Compound & Symmetry & System & Functional & Remark & Result & experiment \\
\hline
Ca$_{3}$GdAl$_{8}$ & R3m & - & PBE+U & - & magnetization M 0.00 μB per atom & - \\
tetragonal strontium titanium oxide & I4/mcm & - & PBE & doubtful & hole conductivity effective mass (directional harmonic mean) 1.491 m₀ & - \\
CuZn$_{2}$O$_{3}$ & P3m1 & - & vdW-DF-C09 & - & DOS within ~0.2 eV of E$_{F}$ 0.496 states/eV per atom & - \\
RuTe$_{2}$ (ruthenium ditelluride) & Pa-3 & - & PBEsol & doubtful & G$_{H}$ 83.96 GPa; VRH-averaged elastic modulus E 206.7 GPa; single-crystal elastic constant C11 265.3 GPa; single-crystal elastic constant C12 59.26 GPa; single-crystal elastic constant C44 73.21 GPa; Poisson's ratio (Voigt–Reuss–Hill average) 0.231 & - \\
LaAlTa$_{2}$O$_{8}$ & C2 & - & PBEsol & - & calculated E$_{gap}$ 3.39 eV & - \\
GaBN2 & P3m1 & - & PBEsol & - & incompressibility 245 GPa & - \\
tetragonal lanthanum oxide chloride & P4/nmm & -1.5% biaxial strain in the (001) plane & PBE & - & total (electronic + ionic) dielectric constant 16.3 & LaOCl (P4/nmm): static permittivity = 10.8 (nanostructure, along c) \\
SnSi$_{4}$C & Cm & -1.5% biaxial strain in the (010) plane & PBE & - & average volume per atom 19.6 Å³ per atom & - \\
Sc2InAlO6 & R3 & - & MACE-MPA-0 (machine-learned potential) & without LO-TO splitting & highest Γ-point phonon frequency 634 cm-1 & - \\
ordered MnS$_{0.5}$Te$_{0.5}$ & R-3m & -1.2% uniaxial strain along [0001] & PBEsol & doubtful & DOS within ~0.2 eV of E$_{F}$ 0.245 states/eV per atom & - \\
ordered Zr$_{0.5}$Hf$_{0.5}$Si$_{2}$ & F222 & - & PBE & - & average volume per atom 16.5 Å³ per atom & - \\
MnNi$_{4}$Co$_{5}$ & P3m1 & +3% uniaxial strain along [1-100], other dimensions held & PBEsol & - & DOS within ~0.2 eV of E$_{F}$ 1.269 states/eV per atom; DOS spin polarization near E$_{F}$ -47.27 %; largest atomic spin magnetic moment 1.751 μ_B; energy relative to the unstrained structure 10.82 meV/atom; axial stress under uniaxial loading (tensile positive) 10.55 GPa & - \\
ordered PbCdSeTe$_{0.5}$S$_{0.5}$ & P4/mmm & - & PBE & - & average volume per atom 27.7 Å³ per atom & - \\
EuAl$_{2}$Si$_{2}$ & P-3m1 & +1.5% uniaxial strain along [0001] & r²SCAN & - & largest atomic spin magnetic moment 6.471 μ_B & - \\
SrAl$_{2}$ZrO$_{6}$ & I-42m & - & r²SCAN & - & E$_{f}$ -3.36 eV/atom & - \\
Ca$_{2}$ZnBi$_{2}$ & Ibam & - & PET-OMat-S (machine-learned potential) & without LO-TO splitting & highest Γ-point phonon frequency 182 cm-1 & - \\
ordered Sn$_{0.25}$Ge$_{0.75}$Te & Cm & +1.2% biaxial strain in the (001) plane & PBEsol & - & average volume per atom 27.6 Å³ per atom & - \\
Bi₆AlGa₅ & Cm & - & r²SCAN & - & calculated E$_{gap}$ 0.00 eV & - \\
ordered CdSe$_{0.5}$S$_{0.5}$ & P-4m2 & +2% uniaxial strain along [100], other dimensions held & Stillinger-Weber (force field) & - & energy relative to the unstrained structure 3.431 meV/atom; axial stress under uniaxial loading (tensile positive) 2.066 GPa & - \\
B2 HfRu & Pm-3m & - & r²SCAN & - & incompressibility 212 GPa & - \\
fcc aluminium & - & - & PBEsol & - & average volume per atom 16.2 Å³ per atom & volume = 16.60 Å³/atom (diffraction) \\
AlMoCo2 & Cmmm & - & PET-OMat-S (machine-learned potential) & - & incompressibility 200 GPa & - \\
Sc2In2AlN5 & R3m & - & r2SCAN+rVV10 & - & calculated E$_{gap}$ 1.42 eV & - \\
α-trigermanium tetranitride & - & +1% uniaxial strain along [0001] & PBE & doubtful & hole conductivity effective mass (directional harmonic mean) 1.454 m₀ & - \\